Computed values

Q: What does DFT-PBEsol give for V<sub>Nb</sub><sup>×</sup> (site 4 of 6) in ordered NbAs<sub>0.125</sub>P<sub>0.875</sub> [No. 38] (32-atom supercell, referenced to the pure elements)?
A: The defect formation enthalpy ΔH<sub>f</sub> is 4.58 eV.

Task: estimate the BEEF-vdW result for Co<sub>4</sub>NiVS<sub>8</sub> [No. 160].
Answer: N(E) within ~0.4 eV of E<sub>F</sub> 0.464 states/eV per atom, DOS spin polarization near E<sub>F</sub> -8.87 % and maximum spin magnetic moment on a single atom 1.175 μB

Q: What does DFT (r2SCAN) give for Rh<sub>2</sub>CuAl [No. 123]?
A: The length of lattice vector a is 4.178 Å and the unit-cell edge length c is 2.961 Å.

Q: What does hybrid DFT (HSE06) give for Sr<sub>2</sub>V<sub>2</sub>O<sub>7</sub> [No. 12]?
A: The computed max. energy gap near E<sub>F</sub> is 5.010 eV and the computed ε(lowest unoccupied) − ε(highest occupied) is 5.010 eV.
In experiments on Sr2V2O7 (P-1), the band gap is 2.97 eV (powder, UV-visible absorption edge).

Task: estimate the DFT (r2SCAN) result for In substituting for Bi in La4GeBiTe2 [P2/m] (1 in 4).
Answer: length of lattice vector a 7.984 Å, lattice constant b 4.578 Å, unit-cell edge length c 7.967 Å, mean distance between the dopant and its 6 nearest neighbours 3.198 Å and relative change in mean atomic volume -0.013 %

Q: What does hybrid DFT (HSE06) give for InGa<sub>3</sub>Al<sub>2</sub>N<sub>6</sub>(10-10) surface [No. 157] (film 14.5 angstroms in thickness)?
A: The avg. NN distance r<sub>NN</sub> is 1.897 Å, the film thickness t from the outermost nuclear positions is 13.22 Å and the shortest interatomic distance is 1.777 Å.

Task: estimate the DFT-PBEsol result for Ge<sub>P</sub> in In<sub>2</sub>GaPAs<sub>2</sub> [No. 1] (1 in every 6 substituted).
Answer: substitution energy E<sub>sub</sub> 1.25 eV

Q: What does DFT (r2SCAN) give for La<sub>3</sub>Ta<sub>2</sub>N<sub>6</sub>(1 0 1) surface [No. 139] (film 4.0 angstroms in thickness)?
A: The avg. NN distance r<sub>NN</sub> is 2.077 Å, the film thickness t from the outermost nuclear positions is 3.297 Å and the shortest interatomic distance is 1.881 Å.

Q: What does hybrid DFT (HSE06) give for Ru4RhAl5 [P4/m]?
A: The computed electronic band gap is 0.00 eV.

Q: What does DFT-PBEsol give for a neutral As vacancy (site 2 of 4) in In5GaP2As4 [P3m1] (48-atom cell) (remark: doubtful)?
A: The total spin moment m<sub>s</sub> of the cell is 0.333 μB and the maximum spin magnetic moment on a single atom is 0.026 μB.

Task: estimate the SG4 result for a (010) film of Ga3Al2NP4 (about 8 Å thick (on the ordered crystal's own axes)).
Answer: computed electronic band gap 1.43 eV

Q: What does DFT-PBEsol give for Cs4Li4SeS3 [Cm] (remark: doubtful: it relaxed to a cell whose proportions differ from the given one's by over 8%)?
A: The conduction-band effective mass is 0.35 mₑ.

Task: estimate the r2SCAN-L result for La<sub>2</sub>BiO<sub>2</sub> [No. 139].
Answer: N(E) within ~0.4 eV of E<sub>F</sub> 0.180 states/eV per atom

Task: estimate the r2SCAN0 result for ordered Ni<sub>2</sub>Sn<sub>0.5</sub>Si<sub>0.5</sub>O<sub>4</sub> [No. 216].
Answer: computed electronic band gap 4.61 eV

Task: estimate the DFT (r2SCAN) result for V<sub>As</sub><sup>×</sup> (site 3 of 3) in In<sub>5</sub>Ga<sub>2</sub>P<sub>4</sub>As<sub>3</sub> [No. 8] (42 atoms per supercell) (remark: doubtful: the moment doesn't fit the electron count, so bands are partly filled on this k-mesh).
Answer: total spin moment m<sub>s</sub> of the cell 0.870 μB and maximum spin magnetic moment on a single atom 0.099 μB

Q: What does PET-OMAD-S (machine-learned potential) give for Sb<sub>Te</sub> (site 2 of 4) in Te [No. 19] (1 in every 32 substituted)?
A: The substitution energy E<sub>sub</sub> is 0.20 eV.

Q: What does DFT (r2SCAN) give for rhombohedral cesium indium bismuth iodide Cs2InBiI6 [R-3]?
A: The computed max. energy gap near E<sub>F</sub> is 1.120 eV and the computed ε(lowest unoccupied) − ε(highest occupied) is 1.120 eV.

Task: estimate the hybrid DFT (HSE06) result for a neutral Hf vacancy in Hf4Zr2CN5 [C2/m] (36-atom cell).
Answer: N(E) within ~0.4 eV of E<sub>F</sub> 0.175 states/eV per atom

Task: estimate the r2SCAN+D3(BJ) result for ordered SrSe<sub>0.8</sub>Te<sub>0.2</sub> [No. 87].
Answer: enthalpy of formation -2.32 eV atom⁻¹

Q: What does DFT-PBEsol give for Cd<sub>Zn</sub> in ordered CaMg<sub>0.5</sub>Zn<sub>1.5</sub> [No. 166] (1 in every 12 substituted)?
A: The N(E) within ~0.4 eV of E<sub>F</sub> is 0.588 states/eV per atom.

Q: What does DFT-PBEsol give for TaRhCoZn [No. 119]?
A: The computed electronic band gap is 0.00 eV.

Task: estimate the DFT (r2SCAN) result for a (101) thin film of Mg<sub>2</sub>HfZn<sub>3</sub> (~12 Å thick ({310} of the parent cubic lattice), outermost Mg replaced by Li).
Answer: work function φ 3.68 eV

Q: What does hybrid DFT (HSE06) give for a (100) film of TaW4Mo4 (about 10 Å thick (on the ordered crystal's own axes))?
A: The N(E) within ~0.2 eV of E<sub>F</sub> is 0.569 states/eV per atom.

Task: estimate the DFT (r2SCAN) result for Ti<sub>3</sub>Te<sub>4</sub>(1 1 0) surface [No. 12] (film 10.7 angstroms in thickness).
Answer: work function φ 4.53 eV